Calculated properties

Calculations on sulfur at the selenium position (site 3 of 4) in trigonal MgPb2Se3 (space group #164) (1 in every 18 substituted) with DFT-HSE06 yield a calculated width of the largest electronic gap close to EF of 0.666 eV and a calculated E_LUMO − E_HOMO of 0.666 eV.

With DFT-HSE06, we obtain for Fe substituting for B in Mg3BN3 (space group P63/mmc) (1 in 8) a calculated width of the largest electronic gap close to EF of 2.390 eV, a calculated E_LUMO − E_HOMO of 0.000 eV, a net spin magnetic moment per cell of 1 μB and a maximum spin magnetic moment on a single atom of 0.121 μB.

Calculations on fluorine at the oxygen position (next to 3 Sc) in orthorhombic BaSc2O4 (space group #63) (1 in every 24 substituted) with DFT-PBEsol yield a calculated width of the largest electronic gap close to EF of 2.519 eV and a calculated E_LUMO − E_HOMO of 0.000 eV.

Calculations on Mg substituting for V in Sr3V2O8 (space group R-3m) (1 in 4) with DFT-HSE06 yield a calculated width of the largest electronic gap close to EF of 1.683 eV, a net spin magnetic moment per cell of 3 μB and a maximum spin magnetic moment on a single atom of 0.654 μB. In the lab, undoped Sr3V2O8 (R-3m) shows an optical gap of 3.75 eV (powder, diffuse reflectance edge).

With DFT-HSE06, we obtain for iodine at the sulfur position (next to 2 Hg, 1 Mg and 1 Zn) in monoclinic ordered Mg0.4Hg0.4Zn0.2S (space group #8) (1 in every 15 substituted) a calculated width of the largest electronic gap close to EF of 2.002 eV and a calculated E_LUMO − E_HOMO of 0.000 eV.

With DD-RSH-CAM, we obtain for Pb8S7Se (space group Cmmm) a calculated width of the largest electronic gap close to EF of 0.578 eV and a calculated E_LUMO − E_HOMO of 0.578 eV.

With HISS, we obtain for carbon at the sulfur position in orthorhombic indium monosulfide (space group #58) (doped with 12.5% carbon) a calculated width of the largest electronic gap close to EF of 1.393 eV and a calculated E_LUMO − E_HOMO of 1.221 eV. Measurements on undoped InS (orthorhombic, Pnnm) find a band gap of 1.9 eV.

Calculations on iodine at the sulfur position (5-fold site) in monoclinic Y2OS2 (space group #14) (1 in every 16 substituted) with DD-r2SCANH yield a calculated width of the largest electronic gap close to EF of 3.207 eV, a net spin magnetic moment per cell of 1 μB and a maximum spin magnetic moment on a single atom of 0.092 μB.

With DFT-r2SCAN, we obtain for a neutral Br-on-Cl antisite (site 4 of 6) in FrBrCl3 (space group P1) (30-atom cell) a calculated width of the largest electronic gap close to EF of 2.759 eV and a calculated E_LUMO − E_HOMO of 2.759 eV.

With r2SCAN+D3(BJ), we obtain for cadmium at the boron position in monoclinic CaB2N4H16 (space group #12) (1 in every 6 substituted) a calculated width of the largest electronic gap close to EF of 2.595 eV and a calculated E_LUMO − E_HOMO of 1.645 eV.

With r2SCAN+D3(BJ), we obtain for tellurium at the chlorine position in monoclinic PdSe6Cl2 (space group #14) (doped with 12.5% tellurium) a calculated width of the largest electronic gap close to EF of 0.578 eV and a calculated E_LUMO − E_HOMO of 0.319 eV.

Calculations on orthorhombic LiCaSb (space group #62) with LAK yield a calculated width of the largest electronic gap close to EF of 1.001 eV and a calculated E_LUMO − E_HOMO of 1.001 eV.

Calculations on tetragonal CuInSiSe4 (space group #82) with HISS+SOC yield a calculated width of the largest electronic gap close to EF of 2.475 eV and a calculated E_LUMO − E_HOMO of 2.475 eV.

With DFT-HSE06, we obtain for oxygen at the carbon position (site 1 of 5) in trigonal silicon carbide (space group #156) (1 in every 35 substituted) a calculated width of the largest electronic gap close to EF of 2.129 eV. Experimentally, undoped SiC (phase not stated) has a band gap of 3.23 eV (one of several polytypes).

Calculations on a neutral missing zinc atom (site 2 of 3) in monoclinic ordered Mg0.25Zn0.75S0.75Te0.25 (space group #6) (32-atom simulation cell) with DD-r2SCANH yield a calculated width of the largest electronic gap close to EF of 2.460 eV and a calculated E_LUMO − E_HOMO of 0.000 eV.

Calculations on trigonal ordered Mg0.375Zn0.625S0.625Te0.375 (space group #156) with HISS yield a calculated width of the largest electronic gap close to EF of 1.667 eV and a calculated E_LUMO − E_HOMO of 1.667 eV.